Simulation summary

HSE06 gives monoclinic ordered CaTe₀.₇₅S₀.₂₅ in P2/c a computed VBM–CBM gap of 2.26 eV. r²SCAN gives rhombohedral Ca₂Pt₃In in R-3m a computed VBM–CBM gap of 0.00 eV. HSE06 predicts that orthorhombic CsBaInF₆ in Imma has a computed VBM–CBM gap of 6.66 eV. HSE06 gives monoclinic Li₃Rh₂NpSe₆ in C2/m a computed VBM–CBM gap of 1.24 eV. HSE06 gives rhombohedral CrSnS₂ in R-3m a computed VBM–CBM gap of 0.00 eV. HSE06 gives monoclinic LiCo(CO₃)(PO₄) in P2₁ a computed VBM–CBM gap of 2.63 eV. GW (G0W0@r2SCAN) gives pyrite-type MgO₂ a computed VBM–CBM gap of 8.15 eV. Measurements on MgO2 (Pa-3) find an optical gap of 4.41 eV (nanostructure, UV-Vis absorption). r²SCAN predicts that orthorhombic W₂RhIr₂B₅ in Imm2 has a computed VBM–CBM gap of 0.00 eV. r2SCAN+rVV10 predicts that hexagonal ordered Cs₀.₅Rb₂K₀.₅Bi in P-6m2 has a computed VBM–CBM gap of 0.00 eV. HSE06 predicts that triclinic CoOs(NH₃)₆(SCN)₆ in P-1 has a computed VBM–CBM gap of 1.45 eV. r²SCAN gives K3Tb2DyO6 in C2/m (remark: 4f levels left out) a computed VBM–CBM gap of 4.44 eV. HSE06 gives triclinic Ag₈GeTe₆ in P1 a computed VBM–CBM gap of 0.40 eV. When Ag8GeTe6 (F-43m) is measured, the optical gap is 0.47 eV (295 K, absorption edge). r²SCAN predicts that orthorhombic Zr₆Co₅Cu in Immm has a computed VBM–CBM gap of 0.00 eV. r2SCAN+rVV10 predicts that rhombohedral Ca₂RhGa in R3m has a computed VBM–CBM gap of 0.00 eV. HSE06 gives monoclinic BaMn₂(PO₄)₂ in C2 a computed VBM–CBM gap of 4.59 eV. HSE06 gives monoclinic CsAcGeO₄ in P2₁/m a computed VBM–CBM gap of 5.27 eV. HSE06 gives triclinic NaTlHg₂Cl₈ in P-1 a computed VBM–CBM gap of 2.83 eV. r²SCAN gives CrPd12Cu6 in R-3 a computed VBM–CBM gap of 0.00 eV. HSE06 gives Ba2Pd6AuP in C2/m a computed VBM–CBM gap of 0.00 eV. r²SCAN predicts that tetragonal Fe₃B in P4₂/n has a computed VBM–CBM gap of 0.00 eV. HSE06 predicts that Mg3Mn2Si4O14 in C2/c has a computed VBM–CBM gap of 3.94 eV. r2SCAN+rVV10 gives monoclinic CrTa₂Te₂Se₄ in Pc a computed VBM–CBM gap of 0.00 eV. HSE06 gives orthorhombic TlCuSbS₃ in Cmcm a computed VBM–CBM gap of 0.00 eV. HSE06 gives LiEuGdS3 in C2/m a computed VBM–CBM gap of 0.79 eV. HSE06 gives triclinic MnInCr₂O₆ in P1 a computed VBM–CBM gap of 2.60 eV. HSE06 predicts that triclinic CaMg₃Si₃O₁₀ in P-1 has a computed VBM–CBM gap of 5.38 eV. HSE06 gives cubic BaNiSi in P2₁3 a computed VBM–CBM gap of 0.00 eV. r²SCAN gives rhombohedral K₄Rh₃IrO₈ in R-3m a computed VBM–CBM gap of 1.67 eV. HSE06 gives monoclinic Tl₃La₂YS₆ in C2/m a computed VBM–CBM gap of 2.38 eV. HSE06 gives trigonal PbUNbO₆ in P-31c a computed VBM–CBM gap of 3.05 eV. HSE06 predicts that rhombohedral Li₄SnSb₂ in R-3m has a computed VBM–CBM gap of 0.80 eV. HSE06 gives hexagonal Tb(OH)3 in P63/m (remark: 4f levels left out) a computed VBM–CBM gap of 5.49 eV.